DFT results

rubidium gallium selenide Rb<sub>2</sub>Ga<sub>2</sub>Se<sub>3</sub> (C2/m, monoclinic), (1 0 -1)-oriented surface by r2SCAN+rVV10 → E<sub>surf</sub> 0.34 J m⁻²
NaGdCd<sub>10</sub>O<sub>8</sub>S<sub>4</sub> (P1, triclinic) by r2SCAN → V/N 17.0 Å3/atom
Nb2N3 (P-4m2) by PBEsol → modulus of elasticity in shear 179 GPa, Young's modulus (Y) 455 GPa
indium iodide InI (Fm-3m, cubic) by HSE06 → mass density 4.60 g/cm^3 [expt.: InI (Cmcm): density 5.32 g/cm³]
Ag<sub>4</sub>Hg<sub>2</sub>Ge<sub>2</sub>Se<sub>3</sub>S<sub>5</sub> (P1, triclinic), non-spin-polarized by r2SCAN → formation energy -0.28 eV per atom
KAlTi2N4 (R-3m) by r2SCAN+rVV10 → mean surface energy of the equilibrium morphology 1.11 J m⁻², relative area of the most exposed facet family in the Wulff construction 67 %, Wulff shape flatness 1.37, equilibrium crystal shape (ECS) elongation 1, equilibrium crystal shape (ECS) sphericity Ψ 0.84, formation energy ΔE<sub>f</sub> for a 5 nm crystallite -1.350 eV per atom
fluorite CaF<sub>2</sub> by r2SCAN → V/N 13.4 Å3/atom [expt.: volume 13.59 Å³/atom (diffraction)]
indium hafnium nitride InHf<sub>3</sub>N<sub>2</sub> (P6<sub>3</sub>/mmc, hexagonal) by r2SCAN → calculated E<sub>g</sub> 0.00 eV
Ba3BiN (Pm-3m) by r2SCAN → formation energy -0.98 eV per atom
yttrium indium selenide Y<sub>3</sub>InSe<sub>6</sub> (Pnnm, orthorhombic) by r2SCAN → calculated E<sub>g</sub> 1.09 eV
magnesium gallium nitride Mg<sub>3</sub>Ga<sub>3</sub>N<sub>5</sub> (P2/m, monoclinic), (0 0 1)-oriented surface by r2SCAN → E<sub>vac</sub> − E<sub>VBM</sub> 3.70 eV
rubidium potassium silicide RbKSi<sub>2</sub> (P-42c, tetragonal) by r2SCAN → V/N 33.2 Å3/atom
Ga2Ge2O7 (P21/c), carriers: electrons by HSE06 with spin-orbit coupling where it matters, at 300 K → density of states effective mass for electrons m<sub>de</sub> with the HSE06 hybrid functional 0.32 m0
CsMg4P3 (P4/mmm) by r2SCAN+rVV10 → mass density 2.70 g/cm^3, energy relative to competing phases -1 meV/atom, atomisation energy per atom 3.15 eV per atom
Sr7NiSn8O24 (P4mm) by r2SCANh → V/N 13.2 Å3/atom
lutetium aluminum oxide Lu<sub>3</sub>AlO<sub>6</sub> (R-3, rhombohedral) by r2SCAN → compression modulus 177 GPa
CaNi<sub>5</sub>Pt<sub>42</sub> intermetallic (P-3m1, trigonal), (0001)-oriented surface by r2SCAN → E<sub>surf</sub> 1.34 J m⁻²
NiCuGe (P63/mmc) by r2SCAN → V/N 12.1 Å3/atom
lutetium silver sulfide LuAgS<sub>2</sub> (P3m1, trigonal), (10-13)-oriented surface by r2SCAN (remark: perhaps lowered by a distortion) → E<sub>surf</sub> 0.55 J m⁻²
magnesium zinc tungsten nitride Mg<sub>2</sub>ZnWN<sub>4</sub> (Pmn2<sub>1</sub>, orthorhombic) by r2SCAN+rVV10 → V/N 12.5 Å3/atom
tin niobium oxide Sn<sub>7</sub>Nb<sub>4</sub>O<sub>24</sub> (P2/m, monoclinic), (1 0 -1)-oriented surface by r2SCAN → E<sub>surf</sub> 1.48 J m⁻²
Zr3FeN (Cmcm), (011) surface by r2SCAN → work function φ 3.66 eV
TaPd7Al12 (P3m1), no spin by r2SCAN → mass density 6.34 g/cm^3, atomisation energy per atom 4.60 eV per atom, DOS(E<sub>F</sub>) 0.37 per eV per atom
La3GeN (Cmcm) by r2SCAN+rVV10 → formation energy -1.03 eV per atom
AlW(PO<sub>4</sub>)<sub>3</sub> (R-3, rhombohedral) by r2SCAN → mass density 3.74 g/cm^3, energy relative to competing phases -1 meV/atom, atomisation energy per atom 5.79 eV per atom
rubidium magnesium chloride Rb<sub>4</sub>MgCl<sub>6</sub> (R-3c, rhombohedral) by r2SCAN+rVV10 → V/N 30.2 Å3/atom
Ti<sub>5</sub>CN<sub>3</sub> (P1, triclinic) by r2SCAN → compression modulus 235 GPa
cobalt nickel silicide CoNi<sub>3</sub>Si<sub>4</sub> (R3, rhombohedral) by r2SCAN → modulus of elasticity in shear 87 GPa, Young's modulus (Y) 229 GPa
Li3Ti3Ta5Ir8Si8 (R3m) by an optimally tuned hybrid with spin-orbit coupling → calculated E<sub>g</sub> 0.84 eV
tantalum nickel platinum telluride Ta<sub>5</sub>Ni<sub>21</sub>Pt<sub>5</sub>Te<sub>10</sub> (I4, tetragonal) by r2SCAN → compression modulus 70 GPa
Zr<sub>2</sub>O<sub>3</sub>Te (P4/nmm, tetragonal) by r2SCAN+rVV10 → V/N 15.3 Å3/atom
MoRu3 (P63/mmc) by r2SCAN → modulus of elasticity in shear 172 GPa, Young's modulus (Y) 439 GPa